With SevenNet-0 (machine-learned potential), we obtain for a substitutional S impurity at the Te site (site 5 of 6) in Mg$_3$CdZn$_2$Te$_6$ (space group P1, triclinic) (1 in 24) a substitution energy of -0.67 eV.
Calculations on a neutral Al vacancy (site 1 of 6) in GaAl6N3P4 (space group R3m) (42-atom cell, from the pure elements) with r2SCAN yield a formation energy of 4.46 eV.
Calculations on a substitutional Se impurity at the As site (4-fold site) in Ca$_2$AgCu$_4$As$_3$ (space group C222, orthorhombic) (1 in 9) with HSE06 yield a substitution energy of -0.29 eV.
With PBEsol, we obtain for a neutral N-site vacancy in W$_2$N (ditungsten nitride) (space group P6$_3$/mmc, hexagonal) (24-atom cell, W-rich) a formation energy of 2.52 eV.
With TM, we obtain for a substitutional Tl impurity at the In site in InAl$_3$P$_4$ (space group R3m, rhombohedral) (1 in 4) (remark: doubtful: it includes the strain energy of another functional's geometry) a substitution energy of 1.04 eV.
With DD-r2SCANH, we obtain for a substitutional Ag impurity at the Ti site in anatase titanium dioxide (1 in 10) a computed gap between filled and empty levels of 1.911 eV, a net spin moment of the cell of 1 μB and a largest spin moment on one atom of 0.357 μB.
With PBEsol, we obtain for CuCd$_2$GaS$_4$ (space group I-42m, tetragonal) a volume of 21.4 Å³ per atom.
With HSE06, we obtain for a (001)-oriented Rb$_2$SrSnTe$_4$ surface (space group I-42m, tetragonal) (11.9 Å film) a computed smallest direct gap of 1.747 eV.
Calculations on SrCuInS$_3$ (space group P2$_1$/m, monoclinic) with HISS yield a mean electron effective mass of 0.27 electron masses.
With PET-OMat-S (machine-learned potential), we obtain for Co$_5$NiCu$_{10}$ (space group Amm2, orthorhombic) a volume of 11.5 Å³ per atom.
Calculations on a (110)-oriented LaSc$_5$Al$_4$ surface (space group P4/mmm, tetragonal) (9.5 Å film) with rev-vdW-DF2 yield a work function of 3.57 eV.
In experiments on Nb3Pb (Pm-3n), the volume is 18.96 Å³/atom (diffraction). Calculations on A15 Nb3Pb (space group Pm-3n) with PET-OMat-S (machine-learned potential) yield a volume of 19.5 Å³ per atom.